Calculated properties

Compound	Space group	System	expt.	Functional	Result
Mg2Sc2Co	I4/mmm	pressure: 8 GPa	-	DFT-PBEsol	lattice constant a 3.048 Å; lattice constant c 18.83 Å; density 3.747 g/cm³; mean distance to the nearest neighbour 2.749 Å; shortest distance from Sc to its first shell of neighbours 2.614 Å; longest distance from Sc to its first shell of neighbours 3.096 Å
LaY2RhPd2Al3	Amm2	uniaxial strain ε = +3% along [001]	-	DFT-r2SCAN	lattice constant a 3.935 Å; lattice constant b 12.54 Å; lattice constant c 7.465 Å; density 6.433 g/cm³; mean distance to the nearest neighbour 2.750 Å; shortest distance from La to its first shell of neighbours 2.963 Å
MnRh5Cu2	I4/mmm	-	-	DFT-PBEsol	lattice constant a 3.765 Å; lattice constant c 14.44 Å; density 11.30 g/cm³; mean distance to the nearest neighbour 2.606 Å
Ta4Nb7	P-1	-	-	DFT-r2SCAN	lattice constant a 2.869 Å; lattice constant b 7.189 Å; lattice constant c 9.771 Å; density 11.50 g/cm³; mean distance to the nearest neighbour 2.839 Å; shortest distance from Ta to its first shell of neighbours 2.844 Å
GeH2ClI	Pna2_1	pressure: 2 GPa	-	HSE06+D3	lattice constant a 8.501 Å; lattice constant b 4.184 Å; lattice constant c 23.59 Å; density 3.752 g/cm³; mean distance to the nearest neighbour 1.841 Å; shortest distance from I to its first shell of neighbours 2.518 Å
Ti2Ru2CoCuAl2	P-4m2	P-4m2 order with 100% unlike pairs	-	DFT-r2SCAN	lattice constant a 4.216 Å; lattice constant c 5.992 Å; density 7.397 g/cm³; mean distance to the nearest neighbour 2.577 Å
Zr2Hf2S7Se	Cm	at 2 GPa	-	DFT-HSE06	lattice constant a 12.53 Å; lattice constant b 7.332 Å; lattice constant c 7.223 Å; density 5.136 g/cm³; mean distance to the nearest neighbour 2.540 Å; shortest distance from Hf to its first shell of neighbours 2.520 Å
BaYPdNiO5	P4mm	pressure: 7.5 GPa	-	DFT-r2SCAN	lattice constant a 3.874 Å; lattice constant c 7.333 Å; density 7.113 g/cm³; mean distance to the nearest neighbour 2.071 Å; shortest distance from Ba to its first shell of neighbours 2.741 Å; longest distance from Ba to its first shell of neighbours 2.928 Å
ZrSi2-type HfGe2	-	uniaxial strain ε = -1% along [001]	HfGe2 (Cmcm): a = 3.815, b = 15.004, c = 3.78 Å (diffraction, on the paper's own axes)	DFT-r2SCAN	lattice constant a 3.793 Å; lattice constant b 15.07 Å; lattice constant c 3.706 Å; density 10.15 g/cm³; mean distance to the nearest neighbour 2.656 Å; shortest distance from Hf to its first shell of neighbours 2.747 Å
ZrV2WN2	P4mm	-	-	DFT-r2SCAN	lattice constant a 3.107 Å; lattice constant c 7.373 Å; density 9.450 g/cm³; mean distance to the nearest neighbour 2.105 Å
Co2AlSi2	P-3m1	-	-	DFT-r2SCAN	lattice constant a 3.891 Å; lattice constant c 4.583 Å; density 5.554 g/cm³; mean distance to the nearest neighbour 2.270 Å; shortest distance from Al to its first shell of neighbours 2.366 Å; longest distance from Al to its first shell of neighbours 2.366 Å
TaWRh4Ni2	Amm2	-	-	DFT-r2SCAN	lattice constant a 4.292 Å; lattice constant b 5.409 Å; lattice constant c 9.305 Å; density 13.74 g/cm³; mean distance to the nearest neighbour 2.631 Å